Calculated properties

| Compound | Space group | System | Method | Remark | Result | experiment |
|---|---|---|---|---|---|---|
| GeSb2O7 | P42/m | - | r2SCAN+rVV10 | - | calculated density 6.19 g cm⁻³; signed distance to the hull of all other phases (positive above) 38 meV/atom; crystal binding energy relative to isolated atoms 4.54 eV per atom | - |
| Li8Nb8WMo9B54 | P31m | - | r2SCAN meta-GGA | - | shear modulus of elasticity 243 GPa; Young's modulus E 557 GPa | - |
| Cs2Ag2SiF12 | C2/m | - | r2SCAN meta-GGA | - | calculated density 4.04 g cm⁻³; signed distance to the hull of all other phases (positive above) 11 meV/atom; crystal binding energy relative to isolated atoms 3.64 eV per atom | - |
| Ba2Ta4Se3S5 | Pm | - | HSE06 with spin-orbit coupling | - | HSE06 direct–fundamental gap difference including SOC 0.22 eV; HSE06 energy gap without minus with spin-orbit interaction 0.06 eV | - |
| Al3C2N | P63/mmc | - | r2SCAN meta-GGA | - | formation energy from the elements -0.57 eV per atom | - |
| Ca5Fe2N6 | C2/c | - | r2SCAN meta-GGA | - | maximum on-site magnetic moment 1.57 Bohr magnetons; saturation magnetic polarisation J_s 0.00 T; magnetic energy difference ΔE = E_other − E_FM (lowest-energy other order) -2 meV per magnetic atom | - |
| Co2Te3 | R-3 | - | DFT (PBEsol) | - | bulk modulus 83 GPa | - |
| TiO2(N2O4) | P-1 | - | r2SCAN+U+rVV10 | - | mean atomic volume 12.4 Å3/atom | - |
| ScTi7Fe8 | Pm-3m | - | r2SCAN meta-GGA | - | net spin moment 0.00 Bohr magnetons per atom | - |
| Ag3CuTeS | P21 | (110) surface plane | r2SCAN+rVV10 | perhaps lowered by a distortion | surface formation energy 0.47 J/m² | - |
| MoMnCo2 | P42/mmc | - | r2SCAN meta-GGA | - | maximum on-site magnetic moment 3.23 Bohr magnetons; saturation magnetic polarisation J_s 0.00 T; abs(P(E_F)) 7 %; magnetic energy difference ΔE = E_other − E_FM (lowest-energy other order) -53 meV per magnetic atom | - |
| Rb2YSbSe2S2 | R-3m | - | vdW-DF3-opt2 | - | calculated density 4.39 g cm⁻³; signed distance to the hull of all other phases (positive above) 8 meV/atom | - |
| ZrTaV2Se6 | R3 | - | r2SCAN+rVV10 | - | maximum on-site magnetic moment 2.12 Bohr magnetons; saturation magnetic polarisation J_s 0.00 T; abs(P(E_F)) 0.00 %; magnetic energy difference ΔE = E_other − E_FM (lowest-energy other order) -10 meV per magnetic atom | - |
| Mg3MoN4 | Pmn21 | (110) surface | r2SCAN meta-GGA | - | surface formation energy 1.28 J/m² | - |
| Ca3IrO6 | P21/c | - | HSE06 hybrid DFT | - | formation energy from the elements -2.14 eV per atom | - |
| Zr2Mo2Si | C2/m | - | r2SCAN meta-GGA | - | formation energy from the elements -0.42 eV per atom | - |
| Ho2CuO4 | Cmce | - | r2SCAN meta-GGA | - | max. AM spin splitting 0.05 eV; average altermagnetic spin splitting 0.009 eV; altermagnetic (AM) stabilisation energy ΔE = min(E_non-AM) − min(E_AM) 0.0 meV per magnetic atom | - |
| Fe4Co9Be3 | P4/mmm | - | revTPSS | - | net spin moment 1.44 Bohr magnetons per atom | - |
| V2O3 | Pbcn | - | r2SCAN+U | - | formation energy from the elements -2.47 eV per atom | V2O3 (hexagonal, R-3c): formation enthalpy = -1218.8 kJ/mol (298 K) |
| CuAl2Sn2P5 | C2 | - | r2SCAN+rVV10 | - | mean atomic volume 21.6 Å3/atom | - |
| tellurite (TeO2) | - | - | r2SCAN+rVV10 | - | calculated density 5.80 g cm⁻³; signed distance to the hull of all other phases (positive above) 7 meV/atom; crystal binding energy relative to isolated atoms 3.85 eV per atom | density = 5.91 g/cm³ (orthorhombic, 273 K); TeO2 (P41212): cohesive energy = 241.8 kcal/mol, or 3.495 eV per atom |
| TaMnAl | Cmcm | (111) surface plane | r2SCAN meta-GGA | - | surface formation energy 2.49 J/m² | - |
| SrNiF6 | R-3 | - | r2SCAN meta-GGA | - | mean atomic volume 11.9 Å3/atom | SrNiF6 (R-3m): volume = 12.02 Å³/atom (diffraction) |
| CoO | C2/m | - | r2SCAN+U | - | maximum on-site magnetic moment 2.58 Bohr magnetons; saturation magnetic polarisation J_s 0.00 T; magnetic energy difference ΔE = E_other − E_FM (lowest-energy other order) -66 meV per magnetic atom | CoO (Fm-3m): ordered moment = 3.8 μB (for Co, bulk) |
| FrK2As | Fm-3m | (331) surface plane | DFT (PBEsol) | perhaps lowered by a distortion | surface formation energy 0.17 J/m² | - |
| Sc3Mn2Si3 | Cmcm | - | r2SCAN meta-GGA | - | bulk modulus 99 GPa | - |
| MgZn4VO6 | C2/m | - | r2SCAN+U | - | calculated minimum direct energy gap 0.29 eV | - |
| CrRu3Ga2 | P-3m1 | - | r2SCAN meta-GGA | - | net spin moment 0.28 Bohr magnetons per atom | - |
| Dy2ScGe2 | P4/mbm | - | r2SCAN meta-GGA | 4f moments left out | maximum on-site magnetic moment 0.15 Bohr magnetons; saturation magnetic polarisation J_s 0.05 T; abs(P(E_F)) 4 %; magnetic energy difference ΔE = E_other − E_FM (lowest-energy other order) 5 meV per magnetic atom | - |
| GaSnTaS5 | P4/nmm | - | r2SCAN+rVV10 | - | net spin moment 0.00 Bohr magnetons per atom | - |
| MnSeO3 | Pnma | - | r2SCAN+U | - | weak ferromagnetic magnetization μ_0M 5.4 mT | - |
| Al2RuVO6 | P63/mmc | - | r2SCAN+U | - | formation energy from the elements -2.42 eV per atom | - |